We ran PBE+U on orthorhombic Er₂GdGe₃Os in Cmcm, No. 63 and found that its ΔE_f is -0.69 eV/atom.
When luzonite-type AlAs₄Ga₃ (P = 4 GPa) is calculated with r2SCAN (remark: without LO-TO splitting), the highest-frequency Γ mode without LO–TO splitting is 383 1/cm.
We ran HSE06@PBE on a sheet of NbReS₄ (biaxially strained in plane by +2.4%) and found that its IP is 5.83 eV.
When hexagonal BrFMg in P6₃/mmc, No. 194 (uniaxially strained by +2.4% along [11̄00]) is calculated with optB88-vdW, the electron effective mass is 0.38 m0.
We ran PBE on a sheet of GaIn₅Se₆ (biaxially strained in plane by +1.2%) and found that its IP is 5.89 eV.
When FePI in Pmn21 is calculated with PBEsol, the ΔE_f is -0.17 eV/atom.
Experimentally, unstrained GaPO4 (P3121) has a volume of 12.74 Å³/atom (293 K, diffraction). We ran PBEsol on tetragonal gallium(III) phosphate in I4̄, No. 82 (uniaxially strained by +1.2% along [110]) and found that its volume is 15.2 A^3/atom.
When a sheet of AlBP₂ is calculated with PBEsol+SOC, the electron affinity (EA) is 3.67 eV.
We ran PET-MAD-S 1.6+D3(BJ) (machine-learned potential) on SnCO4 in Cc (-2% biaxial strain in the (001) plane) and found that its volume is 11.5 A^3/atom.
When tetragonal Ba₂O₆SnZr in P4/mmm, No. 123 is calculated with PBE (remark: doubtful), the directionally averaged hole effective mass (harmonic mean) is 1.274 m0.
We ran LDA on monoclinic HfN₈Nb₇ in P2/m, No. 10 and found that its calculated band gap E_g is 0.00 eV.
We ran PET-OMat-S (machine-learned potential) on rhombohedral Ba₃Cs₂Sr₃ in R3m, No. 160 and found that its c11 is 14.93 GPa, its c12 is 5.12 GPa, its c13 is 2.79 GPa, its c33 is 17.59 GPa and its c44 is 2.59 GPa.
When monoclinic Ge₂N₂O in Cc, No. 9 (uniaxially strained by +0.5% along [010]) is calculated with PBEsol, the maximum distance from Ge to its first-shell neighbors is 1.860 Å.
When monoclinic NiPtRu₂ in P2/m, No. 10 (P = 5 GPa) is calculated with LDA, the volume is 12.7 A^3/atom.
Experiment gives Ta (Im-3m) at ambient pressure a longitudinal speed of sound of 4159 m/s (293 K) and a transverse speed of sound of 2.04 km/s (polycrystal). Experiment gives Ta (bcc, Im-3m) at ambient pressure a C44 of 82 GPa (300 K, adiabatic), a Poisson's ratio of 0.35 (soft annealed) and a Debye temperature of 245 K (calorimetric, approximate). When cubic elemental tantalum in Im3̄m, No. 229 (P = 2 GPa) is calculated with PBEsol, the c44 is 78.41 GPa, the isotropic Poisson ratio (VRH) is 0.351, the speed of sound (longitudinal, polycrystalline) is 4.257 km s⁻¹, the polycrystalline transverse sound velocity is 2.040 km s⁻¹ and the Debye temperature Θ_D from the average sound velocity is 263.2 K.
When MnO in I-4m2 is calculated with PBE (remark: doubtful), the DOS near E_F (about ±0.4 eV) is 0.070 states/eV per atom.